Formula, Space group, Case, Theory, Result, experiment
cubic Ag₅La, F4̄3m, -, PBEsol, formation enthalpy -0.19 eV atom⁻¹, -
monoclinic BaP₃, C2/m, -, sX-LDA, calculated minimum direct band gap 1.018 eV, -
K2Y2Se3S, Cm, -, HISS, calculated energy band gap 3.38 eV, -
tetragonal ordered InAs₀.₆Sb₀.₄, I4̄m2, -, PET-OMAD-S+D3(BJ) (machine-learned potential), formation enthalpy -0.06 eV atom⁻¹, -
triclinic AgCu₃In₂, P1, -, r2SCAN, density of states within about 0.4 eV of the Fermi energy 0.207 states/eV per atom; ω_max(Γ) of the simulation cell 284.1 1/cm, -
Ga2Se3, Imm2, on the lattice of Ga2S3, HSE03, calculated energy band gap 1.65 eV, unstrained Ga2Se3 (phase not stated): band gap 2.0 eV
NaZn2GaO4, I-42m, -, PBEsol+U, average electronic part of the relative permittivity 3.867; orientationally averaged refractive index in the long-wavelength limit 1.966, -
4H-Ag, P6₃/mmc, +2% biaxial strain in the (0001) plane, r2SCAN, lowest optical-branch frequency at the BZ center (negative for an imaginary mode) 52.63 1/cm, -
CoPd2Ni, P4/mmm, -, LDA, mean atomic volume 12.3 Å^3/atom, -
Y6WO12, R-3, -, r²SCAN+D3(BJ), mean atomic volume 13.4 Å^3/atom, volume 13.45 Å³/atom (diffraction)
hexagonal ordered W₀.₇₅Mo₀.₂₅Se₂, P6̄m2, +1.2% biaxial strain in the (0001) plane, r²SCAN+rVV10, lattice parameter a 3.341 Å; c lattice constant 26.13 Å; D_calc 8.411 g cm⁻³; average nearest-neighbor distance 2.538 Å; shortest Se nearest-neighbour distance 2.535 Å; longest Se–neighbour distance in the first coordination sphere 2.539 Å, -
monoclinic La₂O₇Zr₂, C2/m, on the lattice of Y2Zr2O7, HSE06, calculated energy band gap 5.42 eV, -